Formula & Space group & System & Method & Remark & Result & measured \\
\hline
ZrVRu2 & P4/mmm & on the lattice of ZrTaRu2 & r²SCAN & - & average DOS within approximately ±0.2 eV of the Fermi level 0.748 states/eV per atom; mean magnitude of the group velocity on the Fermi surface 2.665 10⁵ m/s; spin polarisation near the Fermi level 62.23 %; maximum local spin moment 0.797 μ_B & - \\
ScAu2Zn & Fm-3m & - & HISS & - & calculated E$_{gap}$ 0.00 eV & - \\
ThSi2-type YSi$_{2}$ & I4$_{1}$/amd & - & rev-vdW-DF2 & - & average DOS within approximately ±0.2 eV of the Fermi level 0.382 states/eV per atom & - \\
ScZr3Al2 & P-4m2 & on the lattice of ScZr3Sn2 & HSE03 & - & average DOS within approximately ±0.2 eV of the Fermi level 0.661 states/eV per atom & - \\
Na$_{2}$ThAu$_{2}$Se$_{4}$ & C2/m & - & MGGAC & - & direction-averaged hole mass m$_{h}$ (harmonic mean) 0.430 m₀ & - \\
ZnAu$_{2}$Al & P4/mmm & - & r2SCAN+SOC & - & ΔE$_{f}$ -0.27 eV atom⁻¹ & - \\
InCoF$_{6}$ & R$\bar{3}$ & - & HSE06 & - & maximum local spin moment 3.338 μ_B & - \\
In3GaN4 & R3m & - & HISS & - & calculated minimum direct energy gap 1.497 eV & - \\
Na2YScSe2S2 & P2/m & - & HSE06 & - & bulk modulus B 47 GPa & - \\
YZr$_{2}$Ni & P4mm & - & GGA-PBEsol & - & calculated E$_{gap}$ 0.00 eV & - \\
CsSnGaF$_{6}$ & P1 & uniaxially strained by -3.6% along [001] & GGA-PBEsol & - & V/N 17.9 Å^3/atom & - \\
Al$_{5}$P$_{2}$As$_{3}$ & I$\bar{4}$m2 & +1% (110) biaxial strain & HSE06 & - & calculated E$_{gap}$ 2.00 eV & - \\
HgGaCl & P3m1 & - & TM & doubtful: it includes the strain energy of another functional's geometry & ΔE$_{f}$ -0.33 eV atom⁻¹ & - \\
Cs$_{2}$HfCl$_{4}$Br$_{2}$ & I4/mmm & - & LDA & - & ΔE$_{f}$ -2.16 eV atom⁻¹ & - \\
TiIr$_{2}$Cu & I4/mmm & - & optB88-vdW & doubtful: it includes the strain energy of another functional's geometry & ΔE$_{f}$ -0.51 eV atom⁻¹ & - \\
NbCoMo$_{4}$ & Cmm2 & keeping the NbWMo$_{4}$ lattice & HSE06 & - & average DOS within approximately ±0.2 eV of the Fermi level 0.498 states/eV per atom; spin polarisation near the Fermi level -0.73 %; maximum local spin moment 2.205 μ_B & - \\
GaAl2Sb3 & Cmc21 & - & r²SCAN & - & ΔE$_{f}$ -0.25 eV atom⁻¹ & - \\
Cu2ZnHfS4 & I-42m & +0.8% biaxial strain in the (001) plane & PBEsol+U & - & calculated minimum direct energy gap 1.558 eV & - \\
CsKSe & R-3m & - & r2SCAN+D4 & doubtful: it includes the strain energy of another functional's geometry & ΔE$_{f}$ -1.26 eV atom⁻¹ & - \\
Cs2Y2S3Te & P3m1 & - & MACE-MPA-0 (machine-learned potential) & - & ΔE$_{f}$ -1.71 eV atom⁻¹ & - \\
NbRh3 & Pm-3m & - & HSE06 & - & wavenumber of the lowest-lying optical phonon at the Brillouin zone centre (negative if imaginary) 147.6 cm⁻¹ & - \\
KNa$_{2}$Ag$_{3}$SbP & R3m & - & PET-OMAD-S (machine-learned potential) & - & elastic constant C$_{44}$ 12.54 GPa; Poisson's ratio (Hill) 0.305; aggregate compressional wave velocity V$_{P}$ 3.130 km/s; isotropic aggregate V$_{S}$ 1.659 km/s; Θ$_{D}$ (elastic) 190.3 K & - \\
Mg$_{2}$KGaS$_{4}$ & I$\bar{4}$2m & - & GGA-PBEsol & - & polycrystalline shear modulus in the Voigt-Reuss-Hill approximation 16.58 GPa; aggregate Young's modulus Y (VRH) 43.84 GPa; elastic constant C$_{11}$ 103.2 GPa; elastic constant C$_{12}$ 45.79 GPa; elastic constant C$_{13}$ 34.79 GPa & - \\
L12 Fe$_{3}$Ga & Pm$\bar{3}$m & - & LDA & - & average DOS within approximately ±0.2 eV of the Fermi level 0.657 states/eV per atom; mean magnitude of the group velocity on the Fermi surface 2.608 10⁵ m/s; spin polarisation near the Fermi level 7.69 %; maximum local spin moment 2.243 μ_B & Fe3Ga (Fm-3m): ordered moment = 2.5 μB (for Fe) \\